Computed values

crystal  symmetry  system  experiment  theory  remark  max. atomic spin moment ms [Bohr magnetons]
CuCoAsO4  Cmcm  -  -  r2SCAN meta-GGA  -  2.680
CaCr3Ti4O12  Im-3  -  -  r2SCAN meta-GGA  -  3.680
MoVSe4  P-6m2  -  -  DFT (PBE)  -  1.198
Bi2Ti2Cr2O11  C2/m  -  -  PBE+U  -  2.350
Mo3Ru4NiB2  P4/mbm  -  -  DFT (PBE)  -  0.000
InCr3O6  R3  -  -  PBE+U  -  2.990
Ta6NbNi6C8  P6/m  -  -  DFT (PBE)  -  0.000
GdCu4Ga8  Fmmm  -  -  PBE+U  -  6.930
Na4Ti3V2O12  P-3  -  -  PBE+U  -  1.050
CoSbO4  I-4m2  +1.6% biaxial strain in the (100) plane, other dimensions held  -  DFT-LDA  doubtful  0.690
GdZnPO  R-3m  -  -  DFT (PBEsol)  -  6.763
Hf2ZrVO8  Cmmm  (001) plane strained biaxially by -1.2%  -  PBEsol+U  -  0.979
Mg6CuS7  R-3m  -  -  DFT (PBE)  -  0.317
EuAu2B2  Fddd  -  -  PBE+U  -  6.710
SbVAs2Cl2  P-6m2  -  -  PBE+D3(BJ)  -  0.727
EuTi4O9  Pmmn  -  -  PBE+U  -  6.650
Cs2LiMn3F12  R-3m  -  -  r2SCAN meta-GGA  -  3.740
Ag2MnNiF7  Imma  -  -  r2SCAN meta-GGA  -  3.830
CrNb3S6  P6322  AFM, alternating (0001) planes  -  DFT (PBE)  -  2.923
TiTaNbCo9  Amm2  -  -  DFT (PBE)  -  0.867
cubic double perovskite Sr2MnMoO6  -  -  Sr2MnMoO6 (P21/c): ordered moment 4.17 μB (for Mn, 1.8 K, neutron powder diffraction)  LDA+U  -  4.493
NaAgFeO2  Cmc21  -  -  PBE+U  -  3.760
Pb2TiRuO6  Pmm2  (001) plane strained biaxially by +1.6%  -  AM05  -  0.289
CrVO3  R3c  -  -  r2SCAN meta-GGA  doubtful: two programs disagree under PBEsol  2.967